Calculated properties

- intermetallic Hf2ZnIn (P4/mmm): hybrid DFT (HSE06) density of states within about 0.2 eV of the Fermi level 0.733 states/eV per atom, mean Fermi velocity 3.420 10⁵ m/s
- Al4C2SSe (I-4), sheared by +1.8% between the [100] and [001] axes: DD-PBE0 theoretical band gap 2.38 eV
- intermetallic Ca2CuIn (P4/mmm): DFT (PBEsol) theoretical band gap 0.00 eV
- InCu2Sb (Pmmm): OFR2 density of states within about 0.2 eV of the Fermi level 0.394 states/eV per atom, mean Fermi velocity 9.977 10⁵ m/s
- CdCN2 (R-3m): DFT (r2SCAN) volume 13.3 Å³ per atom [experimental value: volume 13.10 Å³/atom (diffraction)]
- potassium gold hydride (KAuH3) (I4/mmm): MS2 (remark: doubtful: it includes the strain energy of another functional's geometry) energy of formation -0.14 eV per atom
- cadmium boride (CdB) (R-3m), at the lattice parameters of MgB: rev-vdW-DF2 density of states within about 0.2 eV of the Fermi level 0.246 states/eV per atom, mean Fermi velocity 9.875 10⁵ m/s
- BAl2N3 (Cc): DFT (PBEsol) (remark: without LO-TO splitting) top optical phonon 848 cm⁻¹
- ZnGa2Se2S2 (C2): hybrid DFT (HSE06) mean distance from Se to its 3 nearest neighbours 2.438 Å, mean distance from S to its 3 nearest neighbours 2.320 Å
- In4Al4PAs7 (R3m): PET-MAD-S 1.6 (machine-learned potential) shear modulus (Hill average) 31.76 GPa, Young's modulus (Hill average) 81.64 GPa, elastic constant C11 111.3 GPa, elastic constant C12 42.60 GPa, elastic constant C13 34.84 GPa, elastic constant C33 123.0 GPa
- CoWF6 (R-3): DFT (PBEsol) elastic constant C13 17.95 GPa, elastic constant C33 61.10 GPa, elastic constant C44 30.77 GPa, largest spin moment on one atom 2.361 μB, Poisson's ratio (Hill average) 0.103, longitudinal speed of sound in a polycrystal 2.799 km/s
- Sr2ScO3Cl (P4/nmm): r2SCAN+D3(BJ)-ATM volume 16.6 Å³ per atom
- intermetallic Fe8Co3Ni (C2/m): SevenNet-l3i5 (machine-learned potential) volume 11.6 Å³ per atom
- Sn6Si3Ge (R3m), -1% uniaxial deformation along [11-20]: DFT (PBEsol) volume 28.6 Å³ per atom
- PbBrI (P21/m), under biaxial strain of +1% in the (100) plane: r2SCAN+rVV10 lattice constant a 7.302 Å, lattice constant b 4.528 Å, lattice constant c 7.830 Å, density 5.749 g/cm³, mean distance to the nearest neighbour 3.113 Å, shortest distance from Pb to its first shell of neighbours 3.057 Å
- La2H2Te2SeS (Pm): rev-vdW-DF2 volume 26.9 Å³ per atom
- In2Al3P4Sb (R3m), under biaxial strain of +2% in the (11-20) plane: DFT (PBEsol) (remark: without LO-TO splitting) top optical phonon 422 cm⁻¹
- intermetallic CoAlRuCu (I4/mmm): r2SCAN+rVV10 theoretical band gap 0.00 eV
- MgCd3SSe3 (R3m): DFT (PBEsol) (remark: without LO-TO splitting) top optical phonon 301 cm⁻¹
- sodium copper carbide (NaCuC2) (P4/mmm), +0.5% uniaxial deformation along [100]: DFT (PBEsol) (remark: without LO-TO splitting) top optical phonon 1966 cm⁻¹
- Mo3RuCN3 (Pm): SevenNet-0 (machine-learned potential) (remark: doubtful: the cell is unstable against strain in DFT) bulk modulus 249 GPa
- magnesium cadmium mercury sulfide (MgCdHgS3) (Imm2): DFT (PBEsol) energy of formation -0.75 eV per atom
- Pb4ZnS2Te3 (R3m): hybrid DFT (HSE06) mean electron mass 0.56 electron masses
- NaLa2TaO6 (P21/c): DFT (PBEsol) mean electronic relative permittivity 4.563, long-wavelength refractive index (mean over directions) 2.136
- ZrNbSiC (P63mc): DFT (PBEsol) lowest optical phonon at the zone centre (negative if imaginary) 94.47 cm⁻¹, resistivity from phonons at 300 K (in the basal plane) 25.74 μΩ cm, resistivity from phonons at 300 K (along c) 28.54 μΩ cm, electron-phonon coupling constant λ 0.530, electrons' mean free path at 300 K 5.047 nm
- RbPbSbBr2Cl4 (C2): revTPSS (remark: doubtful: it includes the strain energy of another functional's geometry) energy of formation -1.20 eV per atom
- Ag2ZnSiSe4 (Pmn21): SCAN (remark: doubtful: it includes the strain energy of another functional's geometry) energy of formation -0.41 eV per atom
- molybdenum hydride (Mo2H) (C2/m): RPA@r2SCAN energy of formation 0.17 eV per atom
- cesium rubidium bromide (CsRb3Br8) (Cm): DFT (r2SCAN) (remark: doubtful) hole mass (harmonic mean over directions) 0.824 m_e
- Cu4TiTeS3 (Cm): DFT (r2SCAN) volume 18.7 Å³ per atom
- Mg2Hg3Se3Te2 (R3m), -1.5% biaxial strain in the (0001) plane: DFT (r2SCAN) lattice constant a 4.379 Å, lattice constant c 54.56 Å, density 6.282 g/cm³, mean distance to the nearest neighbour 2.658 Å, shortest distance from Se to its first shell of neighbours 2.567 Å, longest distance from Se to its first shell of neighbours 2.688 Å
- potassium beryllium oxide (K2BeO2) (I4/mmm): DFT-LDA energy of formation -1.95 eV per atom